Computed values

| Compound | Space group | System | lab value | Functional | Result |
|---|---|---|---|---|---|
| orthorhombic ZnGeP$_2$ | Pmm2, no. 25 | - | ZnGeP2 (I-42d): volume = 20.05 Å³/atom (diffraction) | HSE06 | volume 20.0 Å³/atom |
| orthorhombic PbCu$_2$O$_3$ | Pmmn, no. 59 | - | - | PBEsol | energy of formation -0.71 eV/atom |
| Cs3RhCl6 | R-3, No. 148 | - | - | HSE06 | calculated smallest direct gap 3.683 eV |
| rhombohedral ScAl$_3$N$_4$ | R3m, no. 160 | - | - | HSE06 | calculated band gap 4.17 eV |
| monoclinic AlNi$_2$Cu$_5$ | C2/m, no. 12 | at p = 20 GPa | - | PBEsol | density of states within about 0.2 eV of the Fermi level 0.366 states/eV per atom |
| trigonal Pb$_2$Hg$_2$SSe$_3$ | P3m1, no. 156 | - | - | PBEsol | volume 32.2 Å³/atom |
| CrGeAl2 | I4/mmm | +5.4% shear strain between [100] and [001] | - | MS-B86bl | calculated band gap 0.00 eV |
| layered perovskite Sr2RuO4 | I4/mmm | at 15 GPa | - | AM05 | calculated band gap 0.00 eV |